CrHfF6 (I4/mmm), at 3 GPa by PBEsol -> maximum spin magnetic moment on a single atom 3.682 μB, magnetocrystalline anisotropy energy (positive for an easy axis) 0.134 meV/atom, K$_{MCA}$ (> 0 for an easy axis) 1.316 MJ/m³, orbital magnetic moment of the most magnetic element -0.063 μB
MnFeRhGe (F-43m) by MACE-MPA-0 (machine-learned potential) -> atomic volume 13 Å3/atom
ZnIr2Ge (Fm-3m) by TM (remark: doubtful) -> average v$_F$ 3.583 10⁵ m/s
FeMoV$_6$ (No. 200) by PBEsol -> formation energy from the elements -0.1 eV per atom
Fe4PdPtB4 (P4/m), spins alternating (001) planes by r²SCAN -> calculated energy gap 0.0 eV
VNbCr$_2$O$_8$ (No. 47) by PET-OMat-S (machine-learned potential) -> wavenumber of the lowest-lying optical phonon at the Brillouin zone centre (negative if imaginary) -195.3 cm^-1
COSe (R3m), +3% biaxial strain in the (10-10) plane by HSE06+D3 (remark: doubtful) -> hole effective mass m$_h$* harmonically averaged over directions 2.781 m_e
C$_4$H$_{10}$Se (No. 4), external pressure of 4 GPa by DD-r2SCANH -> calculated energy gap 5.7 eV
YMnFeSi2 (F222), at 6 GPa by LDA -> net spin moment 0.4 μB/atom
Sn$_3$NO$_4$F$_3$ (No. 146) by SevenNet-l3i5 (machine-learned potential) -> formation energy from the elements -1.3 eV per atom
HfZrMoTiO8 (P222), +1.6% uniaxial strain along [010] by PBEsol (remark: doubtful: the gap is so narrow that the bands may be crossed or inverted) -> calculated energy gap 0.0 eV
C7H3ClN2O2 (P-1), at 3 GPa by PET-MAD-S 1.6+D3(BJ) (machine-learned potential) -> atomic volume 11 Å3/atom [measured: C7H3ClN2O2 (P-1) at ambient pressure: volume = 12.91 Å³/atom (294 K, diffraction)]